Simulation summary

- tetragonal AlTlAgCuS$_{4}$ [I$\bar{4}$, tetragonal]: PET-OMat-S (machine-learned potential) ΔE$_{f}$ -0.49 eV/atom
- orthorhombic Ti$_{4}$MgCaO$_{10}$ [Amm2, orthorhombic], under uniaxial strain of +0.5% in the [001] direction: DFT-PBEsol volume 13.9 A^3/atom
- rhombohedral GeSi$_{5}$ [R32, rhombohedral]: GAM ΔE$_{f}$ 0.03 eV/atom
- rhombohedral Zn$_{5}$Pb$_{2}$S$_{7}$ [R3m, rhombohedral]: DFT-HSE06 ΔE$_{f}$ -0.76 eV/atom
- orthorhombic In$_{2}$IrBa [Cmcm, orthorhombic], under 1 GPa: DFT-r2SCAN volume 25.8 A^3/atom; vs observed: In2IrBa (Cmcm) at ambient pressure: volume 25.71 Å³/atom (diffraction)
- TaTiCo3Cu [R3m], +1.6% uniaxial strain along [0001]: DFT-r2SCAN volume 12.5 A^3/atom
- tetragonal Ca$_{3}$Sr$_{2}$Ba [P4/mmm, tetragonal], biaxially strained by +1% in the (100) plane: DFT-PBEsol density of states within about 0.2 eV of the Fermi energy 1.461 states/eV per atom, elastic strain energy 0.159 meV per atom, mean in-plane stress (negative in compression) 0.045 GPa
- HfMoSi2C4 [P3m1], on the lattice of TiMoSi2C4: r²SCAN+SOC density of states within about 0.2 eV of the Fermi energy 0.245 states/eV per atom
- NpH2 [Fm-3m], +0.8% biaxial strain in the (001) plane: DFT-PBEsol (remark: not the ground state) calculated bandgap 0.00 eV
- triclinic C$_{26}$H$_{8}$Br$_{2}$F$_{14}$N$_{2}$O$_{4}$ [P$\bar{1}$, triclinic]: PBE0 calculated minimum direct band gap 3.269 eV
- orthorhombic ordered Hf$_{2}$In$_{0.5}$Ga$_{0.5}$ [Cmmm, orthorhombic], under uniaxial strain of +1.2% in the [010] direction: DFT (LDA) calculated bandgap 0.00 eV
- cubic AlCoRuZr [F$\bar{4}$3m, cubic]: DFT-PBEsol density of states within about 0.2 eV of the Fermi energy 0.164 states/eV per atom, average electron speed at the Fermi level 3.475 10⁵ m/s, G$_{VRH}$ 97.28 GPa, Young's modulus (Voigt–Reuss–Hill average) 250.2 GPa, elastic stiffness coefficient c$_{11}$ 333.1 GPa, elastic stiffness coefficient c$_{12}$ 125.8 GPa